Calculated properties

According to DFT (r2SCAN), the (101) surface of CdPdIn2Te4 (I-42m) (remark: perhaps lowered by a distortion) has a surface energy of 0.25 J/m2.
At the DFT (r2SCAN) level, monoclinic ScRhO<sub>3</sub> (P2<sub>1</sub>/c, #14) shows a calculated density of 6.07 g cm⁻³, a formation energy ΔE<sub>cp</sub> relative to the most competing phases of 86 meV atom⁻¹ and a cohesive energy of 5.89 eV per atom.
At the DFT (r2SCAN) level, the (10-11) face of rhombohedral Mo<sub>3</sub>NiSi<sub>4</sub> (R3, #146) (no spin) shows a surface energy of 1.95 J/m2.
At the RPBE level, the (001) face of orthorhombic RhPd<sub>2</sub>As<sub>6</sub> (Pbca, #61) shows a RPBE adsorption energy of H of -0.22 eV.
According to DFT (r2SCAN), wurtzite GaAs (gap: HSE06, wavelength: 589, thickness: 500) has a calculated E<sub>P</sub> at the smallest direct gap of 10.92 eV.
At the HSE06+D3 level, cubic Cd<sub>4</sub>Al<sub>6</sub>Te<sub>13</sub> (I-43m, #217) shows a formation energy per atom of -0.29 eV per atom.
At the DFT (r2SCAN) level, the (11-26) face of rhombohedral Ba<sub>3</sub>Y<sub>4</sub>O<sub>9</sub> (R3, #146) shows a surface energy of 1.09 J/m2.
According to DFT (r2SCAN), the (010) face of monoclinic MgAl<sub>2</sub>SiN<sub>4</sub> (Pc, #7) has a CH<sub>4</sub> adsorption energy ΔE<sub>ads</sub> in the molecular state from r2SCAN of -0.22 eV.
According to r2SCAN+rVV10, monoclinic CsSc<sub>2</sub>Hf<sub>2</sub>N<sub>5</sub> (C2/m, #12) (no spin) has a formation energy per atom of -1.83 eV per atom.
At the DFT (r2SCAN) level, tetragonal Ta<sub>19</sub>Nb<sub>4</sub>Pb<sub>2</sub> (I4/m, #87) shows a volume per atom of 18.5 Å^3/atom.
According to DFT (r2SCAN), monoclinic TeO<sub>2</sub> (P2<sub>1</sub>/c, #14) has a calculated density of 5.55 g cm⁻³, a formation energy ΔE<sub>cp</sub> relative to the most competing phases of 28 meV atom⁻¹ and a cohesive energy of 3.68 eV per atom. Experimentally, TeO2 (P41212) has a cohesive energy of 3.57 eV per atom (heats of formation). Experimentally, TeO2 (paratellurite, P41212) has a density of 6 g/cm³ (293 K).
According to DFT (r2SCAN), Ti4O3N (Pm-3m) has a calculated density of 5.44 g cm⁻³, a cohesive energy of 6.39 eV per atom and a Fermi-level density of states of 0.575 per eV per atom.
According to r2SCAN+rVV10, MgIn4Sn (P-6m2) (remark: with most of the surface rearranged) has an elongation of the Wulff polyhedron of 1, a flatness of the crystal's equilibrium form of 1.09, a Wulff-averaged surface energy of 0.50 J/m2, an E<sub>f</sub> of a 5 nm nanoparticle of 0.122 eV per atom, a Wulff crystal sphericity of 0.94 and an area fraction of {0001} facets in the Wulff shape of 20 %.
According to DFT (r2SCAN), Zr4TiC5 (R-3m) has a formation energy per atom of -0.96 eV per atom.
According to DD-RSH-CAM with spin-orbit coupling, rhombohedral AcWN<sub>3</sub> (R3c, #161) has a calculated band-gap energy of 1.55 eV.
According to DFT (r2SCAN), tetragonal YbSiN<sub>2</sub> (I-42d, #122) has a formation energy per atom of -1.39 eV per atom.
According to derived from a search for surface states (r2SCAN), tetragonal Cu<sub>3</sub>Ga<sub>3</sub>Si<sub>5</sub>P<sub>8</sub>S<sub>4</sub> (I-4, #82) has a surface-to-bulk band gap ratio (semilocal DFT) of 100 %.
According to r2SCAN+rVV10, PtS (P42/mmc) has a volume per atom of 18.4 Å^3/atom. Measurements on it find a volume of 18.36 Å³/atom (diffraction).
According to DFT (r2SCAN), the (110) surface of Au2NiAl (P4mm) (no spin) has an electron work function of 4.86 eV.
According to r2SCAN+rVV10, monoclinic SrLaMgFeO<sub>6</sub> (P2<sub>1</sub>/m, #11) has a calculated density of 5.90 g cm⁻³, a formation energy ΔE<sub>cp</sub> relative to the most competing phases of -55 meV atom⁻¹ and a cohesive energy of 5.80 eV per atom.
According to DFT (r2SCAN), the (01-18) face of rhombohedral Zr<sub>5</sub>Ta<sub>4</sub>C<sub>5</sub>N<sub>4</sub> (R-3m, #166) has a surface energy of 2.21 J/m2.
At the DFT (r2SCAN) level, orthorhombic Y<sub>3</sub>NbO<sub>7</sub> (Imma, #74) shows a magnetization M of 0.00 Bohr magnetons per atom.
At the DFT (r2SCAN) level, monoclinic Mn<sub>6</sub>Fe<sub>4</sub>Ge<sub>5</sub>Si (Cm, #8) shows a magnetization M of 0.00 Bohr magnetons per atom.
At the DFT (r2SCAN) level, Li3Y7Ge2S8 (P1) shows a calculated density of 3.92 g cm⁻³ and a cohesive energy of 5.16 eV per atom.